First-principles data

According to EAM (force field), AlTa$_{2}$ [P-62m] has a volume of 17.9 Å³ per atom.
According to HISS, Pt$_{2}$ScZn [I4/mmm] has a calculated band gap of 0.00 eV.
According to PBEsol, manganese thiogallate (MnGa$_{2}$S$_{4}$) [I-4] (-3% isotropic strain within the (001) plane) has a lowest optical phonon at the zone centre (negative if imaginary) of 96.44 cm⁻¹.
According to r2SCAN, Cu$_{2}$Ga$_{2}$MgY [P-3m1] (using the MgYIr$_{2}$Ga$_{2}$ cell parameters) has a resistivity from phonons at 300 K (in the basal plane) of 18.92 μΩ cm, a resistivity from phonons at 300 K (along c) of 24.02 μΩ cm, an electron-phonon coupling constant λ of 0.540 and an electrons' mean free path at 300 K of 5.831 nm.
At the HSE12+SOC level, α-Bi$_{2}$O$_{5}$Se (+1.6% [001] uniaxial strain, lateral dimensions fixed) shows a calculated band gap of 4.04 eV.
According to PET-OMat-S (machine-learned potential), AgAuZr$_{2}$ [P4/mmm] has a lowest optical phonon at the zone centre (negative if imaginary) of 79.49 cm⁻¹.
At the rVV10 level, S$_{2}$Te$_{2}$TiW [P-6m2] shows a volume of 22.7 Å³ per atom.
According to r2SCAN, CuSc$_{2}$Zr$_{2}$ [I4/mmm] (remark: doubtful) has a resistivity from phonons at 300 K (in the basal plane) of 100.5 μΩ cm, a resistivity from phonons at 300 K (along c) of 182.0 μΩ cm, an electron-phonon coupling constant λ of 1.631 and an electrons' mean free path at 300 K of 1.361 nm.
At the r²SCAN+D3(BJ) level, tellurium trioxide (TeO$_{3}$) [R-3c] (uniaxial [0001] strain of +0.8%) shows a volume of 11.3 Å³ per atom. As measured, unstrained TeO3 (R-3c) has a volume of 11.27 Å³/atom (diffraction).
At the r2SCAN level, GaHf$_{2}$Si$_{3}$ [R-3m] shows a density of 9.138 g/cm³, a mean distance to the nearest neighbour of 2.680 Å, a lattice constant a of 5.099 Å, a lattice constant c of 12.37 Å and a mean distance from the Si site to its 6 nearest neighbours of 2.544 Å.
According to evGW0@PBEsol, LiAuS [Cmcm] has a calculated smallest direct gap of 2.647 eV.
According to HSE06, MgS$_{2}$Se$_{2}$Zn$_{3}$ [P3m1] (using the CdZn$_{3}$S$_{2}$Se$_{2}$ cell parameters) has a calculated smallest direct gap of 2.638 eV.